Simulation summary

Within HSE06, In2Al3As5 (R3m, No. 160) is found to have a calculated band gap of 1.52 eV.

Within HSE06, InGaAlAs3 (Imm2, No. 44) is found to have a calculated band gap of 1.32 eV.

Within PBEsol, lithium stannate (Li2SnO3) (Cmc21, No. 36) is found to have a calculated band gap of 2.08 eV.

Within r2SCAN, GeSi5 (Imm2) (-2.25% uniaxial strain along [010], other dimensions held) is found to have a calculated band gap of 0.54 eV.

HfSnS4 (P3m1, No. 156) was studied in GW (G₀W₀@HSE06), where its calculated band gap equals 2.35 eV.

Within optB86b-vdW, MnNi5 (Cmmm) (+2.25% shear strain between [100] and [010]) is found to have a calculated band gap of 0.00 eV.

Ni2Al3In (Pn-3m) was studied in HSE06, where its calculated band gap equals 0.00 eV.

Within HSE06, WSnS2Se2 (R3m) (remark: doubtful) is found to have a calculated band gap of 0.29 eV.

MoRh (P2/m, No. 10) (in the NbRh lattice) was studied in optB88-vdW, where its calculated band gap equals 0.00 eV. In experiments on unstrained MoRh (phase not stated), the band gap is 0 eV (a metal, no gap).

Nb2CrMn (Fm-3m, No. 225) (in the Nb2CrRu lattice) was studied in PBEsol, where its calculated band gap equals 0.00 eV.

ZnAlPSe (R3m, No. 160) was studied in HSE06, where its calculated band gap equals 2.93 eV.

Within AM05, Mg3HgS4 (Cmmm, No. 65) ([100], [010] shear strain component = +5.4%) is found to have a calculated band gap of 0.37 eV.

Within r2SCAN, V4AlZn5 (P1, No. 1) is found to have a calculated band gap of 0.00 eV.

Sr2LuSbO6 (C2/m, No. 12) was studied in MS0, where its calculated band gap equals 4.09 eV.

BaTeWO6 (P3, No. 143) was studied in RS-DDH, where its calculated band gap equals 4.97 eV.

Within SCAN+rVV10, alpha-zirconium is found to have a calculated band gap of 0.00 eV. Experiment gives it a band gap of 0 eV (a metal, no gap).

Mg2CdZnO4 (P3m1) was studied in B1WC, where its calculated band gap equals 2.27 eV.

Within sX-LDA, AlN (F-43m) (-1.5% uniaxial strain along [111]) is found to have a calculated band gap of 4.23 eV. Experiment gives unstrained AlN (zincblende, F-43m) a band gap of 5.34 eV.

Within SOGGA11-X, MgCu2SnTeSe3 (Cm) is found to have a calculated band gap of 2.73 eV.

Within r²SCAN+D3(BJ)-ATM, δ-YH2 (Fm-3m) is found to have a calculated band gap of 0.00 eV.

Within vdW-DF-C09, HZO (HfZrO4) (I-4m2, No. 119) (ε_biax = +0.75% in the (001) plane) is found to have a calculated band gap of 3.82 eV.

Within HSE06, alpha-silicon nitride ((11-20) in-plane biaxial strain of +4.5%, no out-of-plane cell relaxation) is found to have a calculated band gap of 5.67 eV. Experimentally, unstrained Si3N4 (P31c) has an optical gap of 5.6 eV (powder, diffuse reflectance edge).

Within PBEsol, KSrSb (P4/nmm) (on the lattice of KCaSb) is found to have a calculated band gap of 1.23 eV.

Within HSE06, Cs2RbAlCl6 (Fm-3m, No. 225) is found to have a calculated band gap of 6.07 eV.

Within SCAN0, Zr2Pt2GaSb (I-42d, No. 122) (P = 2 GPa) is found to have a calculated band gap of 2.28 eV.

LaPd4Au (Cmmm) (on the lattice of LaPd4Cu) was studied in optB88-vdW, where its calculated band gap equals 0.00 eV.

silica (SiO2) (R32, No. 155) (P = 5 GPa) was studied in LDA, where its calculated band gap equals 5.56 eV. As measured, SiO2 (phase not stated) at ambient pressure has a band gap of 9.0 eV (300 K).

Ag2CdSnBr6 (R3, No. 146) (in the Na2CdSnBr6 lattice) was studied in AM05, where its calculated band gap equals 1.95 eV.

tin telluride (SnTe) (R-3m, No. 166) (in the PtTe lattice) was studied in HSE06, where its calculated band gap equals 0.00 eV. Experiment gives unstrained SnTe (NaCl type, Fm-3m) a band gap of 0.18 eV (300 K).

Pd7Zn (Fm-3m, No. 225) (in the Au7Zn lattice) was studied in HSE06, where its calculated band gap equals 0.00 eV.

Within GW (G₀W₀@HSE06), InGa2BP4 (R3m, No. 160) (ε_biax = +0.5% in the (0001) plane) is found to have a calculated band gap of 1.07 eV.

Within HSEsol, HfSnPtSe6 (R3) (+1.2% biaxial strain in the (0001) plane) is found to have a calculated band gap of 1.10 eV.